Formula & Symmetry & Case & experiment & Theory & Remark & Result \\
\hline
FrCs$_3$Br$_4$ & No. 65 & - & - & DFT-PBEsol & - & wavenumber of the lowest-lying optical phonon at the Brillouin zone centre (negative if imaginary) 21.65 cm⁻¹; direction-averaged optical dielectric constant 2.681; isotropically averaged refractive index n(λ → ∞) 1.637 \\
ilmenite-type lithium niobate & No. 148 & - & - & PBEsol+DMFT & - & maximum PM-phase persistent d-shell moment 0.010 μ_B; maximum equal-time d-shell moment 1.366 μ_B \\
GdAgO & No. 129 & - & - & MACE-MPA-0 (machine-learned potential) & without LO-TO splitting & highest phonon wavenumber at q = 0 (without LO–TO splitting) 483 cm⁻¹ \\
AlB2-type hafnium diboride & - & -1% uniaxial strain parallel to [1-100] & - & DFT (r2SCAN) & without LO-TO splitting & highest phonon wavenumber at q = 0 (without LO–TO splitting) 846 cm⁻¹ \\
tantalum disulfide (TaS$_2$) & No. 166 & biaxially strained by -2.4% in the (0001) plane & unstrained TaS2 (2H, P63/mmc): highest zone-centre phonon = 400 cm⁻¹ (Raman spectroscopy) & HSE06+D3(BJ) & without LO-TO splitting & highest phonon wavenumber at q = 0 (without LO–TO splitting) 417 cm⁻¹ \\
Ti$_4$N$_3$ & No. 65 & - & - & PET-OMAD-S (machine-learned potential) & - & G$_{Hill}$ 105.8 GPa; aggregate Young's modulus Y (VRH) 272.1 GPa; ν$_{VRH}$ 0.286; isotropic aggregate V$_P$ 8.175 km s⁻¹; shear sound speed (polycrystalline) 4.475 km s⁻¹; Debye temperature from elastic wave velocities 678.8 K \\
TiIr$_6$Rh & No. 225 & - & - & DFT (r2SCAN) & - & average volume per atom 14.2 Å³ per atom \\
BaPdO$_3$ & No. 186 & - & - & DFT-PBEsol & - & G$_{Hill}$ 28.13 GPa; aggregate Young's modulus Y (VRH) 74.47 GPa; c$_{11}$ 120.6 GPa; c$_{12}$ 43.53 GPa; c$_{13}$ 28.83 GPa \\
cadmium aluminate (CdAl$_2$O$_4$) & No. 111 & cell parameters taken from CdGa$_2$O$_4$ & - & hybrid DFT (HSE06) & - & calculated VBM–CBM gap 3.73 eV \\
ordered ZnS$_{0.8}$Se$_{0.2}$ & No. 8 & - & - & DFT-PBEsol & - & E$_f$ -0.79 eV/atom \\
RhAu$_2$Zn$_4$ & No. 139 & - & - & hybrid DFT (HSE06) & - & calculated VBM–CBM gap 0.00 eV \\
VFe & No. 221 & - & saturation moment per atom = 0.41 μB (saturation magnetisation) & BLYP & doubtful & net spin moment 0.43 μ_B/atom \\
CoNi3Cu2Sn2 & Fmmm & - & - & HISS & - & average volume per atom 12.7 Å³ per atom \\
SrMgCu$_2$Ge$_2$ & No. 164 & cell parameters taken from SrMgZn$_2$Ge$_2$ & - & PBEsol+SOC & - & electronic density of states near the Fermi level (within about 0.2 eV) 0.489 states/eV per atom \\
TiNb$_2$GaC$_3$ & No. 160 & - & - & OFR2 & doubtful: it includes the strain energy of another functional's geometry & E$_f$ -0.17 eV/atom \\
chalcopyrite cadmium tin arsenide & No. 122 & biaxially strained by +1.6% in the (110) plane & - & DFT (LDA) & - & wavenumber of the lowest-lying optical phonon at the Brillouin zone centre (negative if imaginary) 46.26 cm⁻¹ \\
TiCuZnAl & No. 47 & cell parameters taken from TiAuZnAl & - & DFT (r2SCAN) & - & mean NN distance 2.788 angstrom; average distance from the Cu site to its 12 nearest neighbors 2.804 angstrom \\
ScSnN & No. 187 & - & - & hybrid DFT (HSE06) & - & calculated VBM–CBM gap 0.00 eV \\
LuCuSn & No. 194 & - & - & DFT-PBEsol & - & wavenumber of the lowest-lying optical phonon at the Brillouin zone centre (negative if imaginary) -117.7 cm⁻¹ \\
Lu$_2$O$_2$Te & No. 164 & biaxially strained by -1% in the (10-10) plane & - & DFT (r2SCAN) & - & wavenumber of the lowest-lying optical phonon at the Brillouin zone centre (negative if imaginary) 100.2 cm⁻¹ \\
SnSeTe & No. 164 & biaxially strained by +1.5% in the (0001) plane & - & DFT (LDA) & doubtful: it relaxed to a cell whose proportions differ from the given one's by over 8% & wavenumber of the lowest-lying optical phonon at the Brillouin zone centre (negative if imaginary) 37.35 cm⁻¹ \\
NaCa$_2$InBr$_6$ & No. 146 & - & - & MACE-MPA-0 (machine-learned potential) & - & E$_f$ -1.82 eV/atom \\
Hg5S3Te2 & I-4m2 & - & - & DFT-PBEsol & - & G$_{Hill}$ 13.91 GPa; aggregate Young's modulus Y (VRH) 38.29 GPa; c$_{11}$ 78.71 GPa; c$_{12}$ 33.56 GPa; c$_{13}$ 45.68 GPa; c$_{33}$ 57.98 GPa \\
anatase-type ZrO2 & I41/amd & +2.4% biaxial strain in the (110) plane, other dimensions held & - & DFT (r2SCAN) & - & mean NN distance 2.106 angstrom; shortest O–neighbor distance in the first coordination shell 2.106 angstrom; maximum distance from O to its first-shell neighbors 2.185 angstrom \\
AuZn2AlTe4 & I-42m & - & - & PET-OMat-S (machine-learned potential) & - & wavenumber of the lowest-lying optical phonon at the Brillouin zone centre (negative if imaginary) 28.80 cm⁻¹ \\
cadmium diarsenide (CdAs$_2$) & No. 98 & - & band gap = 1.0 eV (298 K) & WC & - & calculated VBM–CBM gap 0.25 eV \\
Ag2HgCl3I & P1 & - & - & DFT-PBEsol & without LO-TO splitting & highest phonon wavenumber at q = 0 (without LO–TO splitting) 232 cm⁻¹ \\
Al2C & P63/mmc & - & - & TM & - & E$_f$ -0.02 eV/atom \\
CsScS$_2$ & No. 15 & - & - & DFT-PBEsol & - & static dielectric constant 7.9 \\
CsInCl$_3$ & No. 225 & - & CsInCl3 (charge-ordered distorted double perovskite, I4/m): highest zone-centre phonon = 279 cm⁻¹ (295 K, Raman spectroscopy) & DFT-PBEsol & without LO-TO splitting & highest phonon wavenumber at q = 0 (without LO–TO splitting) 244 cm⁻¹ \\
Ba$_2$SrSO$_6$ & No. 225 & under 3 GPa pressure & - & DFT-PBEsol & - & static dielectric constant 15.4 \\
AuCd$_5$ & No. 189 & - & - & hybrid DFT (HSE06) & - & wavenumber of the lowest-lying optical phonon at the Brillouin zone centre (negative if imaginary) 52.83 cm⁻¹ \\